{"compound": "rhombohedral Cu₂SbFe₃O₈", "space_group": "No. 166", "method": "r2SCAN meta-GGA", "net magnetic moment μ [μB per atom]": 0.00}
{"compound": "rhombohedral Al₃In₂P₂As₃", "space_group": "No. 160", "system": "under 8 GPa", "method": "AM05", "calculated minimum vertical band gap [eV]": 1.257}
{"compound": "trigonal intermetallic AuNiPdSn", "space_group": "No. 156", "system": "under biaxial strain of -3% in the (112̄0) plane, other dimensions fixed", "method": "DFT (PBEsol)", "N(E) within ~0.2 eV of E_F [states/eV per atom]": 0.471, "mean in-plane normal stress in the tension-positive convention [GPa]": -9.781}
{"compound": "AlGaS3", "space_group": "C2/m", "method": "HSE06@PBE", "calculated band gap [eV]": 1.80}
{"compound": "SrAg2Si2", "space_group": "I4/mmm", "system": "-2% biaxial strain in the (001) plane", "method": "DFT (PBEsol)", "remark": "without LO-TO splitting", "top zone-centre optical mode [cm-1]": 410}
{"compound": "hexagonal vanadium niobium selenide (VNbSe₄)", "space_group": "No. 187", "method": "PBE+D3(BJ)", "N(E) within ~0.2 eV of E_F [states/eV per atom]": 0.591, "spin polarisation near the Fermi level [%]": -18.36, "maximum local spin moment [μ_B]": 0.923}
{"compound": "hexagonal diamond elemental silicon", "space_group": "No. 194", "system": "under biaxial strain of +3.6% in the (0001) plane, other dimensions fixed", "method": "SevenNet-0 (machine-learned potential)", "remark": "without LO-TO splitting", "top zone-centre optical mode [cm-1]": 392, "observed": "unstrained Si (4-layer polytype, P63/mmc): highest zone-centre phonon 516 cm⁻¹ (powder, Raman at room temperature)"}
{"compound": "AlBNP", "space_group": "P-6m2", "system": "+1% biaxial strain in the (0001) plane", "method": "HSE06@PBE", "calculated band gap [eV]": 0.47}